{"compound": "PdAg", "space_group": "Pmmn", "method": "mBEEF", "average volume per atom [Å3/atom]": 16.0}
{"compound": "Mg₃STe₂", "space_group": "Imm2, no. 44", "method": "PET-OMat-S+D3(BJ) (machine-learned potential)", "average volume per atom [Å3/atom]": 28.9}
{"compound": "In₂AlGaB₂N₆", "space_group": "P1, no. 1", "method": "GGA-PBEsol", "average volume per atom [Å3/atom]": 11.1}
{"compound": "cadmium telluride", "space_group": "R3m, no. 160", "method": "r²SCAN", "average volume per atom [Å3/atom]": 35.3, "experimental value": "CdTe (F-43m): volume 34.01 Å³/atom (diffraction)"}
{"compound": "B4P2NSb", "space_group": "P-4m2", "method": "GFN1-xTB (tight binding)", "average volume per atom [Å3/atom]": 11.5}
{"compound": "CeFeGe₃", "space_group": "I4mm, no. 107", "method": "LDA", "average volume per atom [Å3/atom]": 17.3}
{"compound": "Ba₃Ca₂Bi₂O₂", "space_group": "P-4m2, no. 115", "method": "MACE-MPA-0 (machine-learned potential)", "average volume per atom [Å3/atom]": 31.7}
{"compound": "Ni2GeO4", "space_group": "Fd-3m", "method": "r2SCAN+rVV10", "average volume per atom [Å3/atom]": 9.8}
{"compound": "BaNiS₃", "space_group": "P6₃/mmc, no. 194", "method": "GGA-PBEsol", "average volume per atom [Å3/atom]": 20.5}
{"compound": "CdZn₂Se₂Te", "space_group": "Cmc2₁, no. 36", "method": "r²SCAN", "average volume per atom [Å3/atom]": 26.4}
{"compound": "TaSi₅C₆", "space_group": "P3m1, no. 156", "method": "LDA", "average volume per atom [Å3/atom]": 10.8}
{"compound": "Ca3Cu2Zn2P4", "space_group": "P-3m1", "method": "PET-MAD-S 1.6 (machine-learned potential)", "average volume per atom [Å3/atom]": 18.6, "experimental value": "volume 18.71 Å³/atom (diffraction)"}